Computed values

We ran PBEsol on the NiPdFe(010) surface (space group Imm2) (film thickness 5.3 Å) and found that its average distance from each atom to its closest neighbor is 2.479 Å, its distance between the top and bottom atomic planes of the slab is 3.648 Å and its minimum atomic pair distance r$_{min}$ is 2.440 Å. We ran r2SCAN on $\mathrm{Sn_{Al}}$ (site 2 of 6) in Al$_6$Cu$_3$IrRu$_4$ (space group Amm2) (8.33% Sn substitution) and found that its lattice parameter a is 3.023 Å, its unit-cell parameter b is 4.143 Å, its unit-cell parameter c is 30.01 Å, its mean dopant-site bond length (CN = 8) is 2.582 Å and its per-atom volume change ΔV/V$_0$ is 2.257 %. When the SnSi$_2$(010) surface (space group Imm2) (slab thickness 12.4 Å, H-passivated) is calculated with WC, the valence band maximum below the vacuum level is 4.4 eV. When the indium monotelluride(001) surface (space group Fm$\bar{3}$m) (film thickness 18.9 Å) is calculated with revPBE, the density of states within about 0.2 eV of the Fermi energy is 0.460 states/eV per atom. When the Sn$_2$CGe(11$\bar{2}$0) surface (space group P3m1) (film thickness 7.9 Å) is calculated with PET-MAD-S 1.6 (machine-learned potential), the specific surface energy is 0.5 J m⁻². When InSc$_5$N$_6$ (space group Cmmm) is calculated with vdW-DF-cx (remark: doubtful: it includes the strain energy of another functional's geometry), the formation energy from the elements is -2.0 eV/atom. We ran PBE on a 2D slab of Bi$_3$SbTe$_6$ and found that its mixing energy relative to isostructural Sb$_2$Te$_3$ and Bi$_2$Te$_3$ sheets is 2.983 meV/atom. We ran HSE06 on $\mathrm{Ge_{P}}$ (site 5 of 5) in Ga$_6$P$_5$As (space group P3m1) (5% Ge substitution) (remark: doubtful) and found that its net spin magnetisation per cell is 0.000 μB and its max. atomic spin moment m$_s$ is 0.000 μB. We ran TPSS on $\mathrm{B_{C}}$ in Si$_2$CGe (space group R3m) (on 1 of 7 sublattice sites) (remark: doubtful) and found that its density of states within about 0.4 eV of the Fermi energy is 0.197 states/eV per atom. We ran HSE06 on the ZnCdMg$_2$O$_4$(11$\bar{2}$0) surface (space group P3m1) (film thickness 5.0 Å) and found that its calculated E$_g$^dir is 3.287 eV. Measurements on the (110) surface of ZnTe (F-43m) find an ionisation energy of 5.76 eV ((110) face). When the cubic zinc telluride(110) surface (film thickness 6.6 Å) is calculated with HSE06@PBE, the valence band maximum below the vacuum level is 5.8 eV. We ran PBEsol on InAl$_2$ScO$_6$ (space group R3) and found that its volumetric mass density is 5.155 g cm⁻³, its average distance from each atom to its closest neighbor is 1.923 Å, its lattice parameter a is 5.105 Å, its unit-cell parameter c is 13.26 Å, its mean In–neighbor distance (6 nearest neighbors) is 2.190 Å and its mean Al–neighbor distance (6 nearest neighbors) is 1.931 Å. We ran PBE on Hf substituting for Sc in ScTaB4 (space group Pmmm) (1 in 4) and found that its density of states within about 0.4 eV of the Fermi energy is 0.145 states/eV per atom. We ran PET-OMat-S+D3(BJ) (machine-learned potential) on $\mathrm{Zn_{Ga}}$ (next to 1 Ga and 3 Te) in Ga$_2$TeSe (space group P6$_3$mc) (on 1 of 16 sublattice sites) and found that its energy of substitution is 0.5 eV. We ran PBEsol+D3 on a 2D slab of 4H-tin disulfide (space group P6$_3$mc) (number of layers: 3) and found that its electron band mass is 0.34 mₑ. We ran PBE on Al$_2$HgS$_4$ (space group P$\bar{4}$2m) and found that its calculated largest gap near E$_F$ is 1.452 eV and its calculated highest occupied to lowest unoccupied eigenvalue gap is 1.452 eV.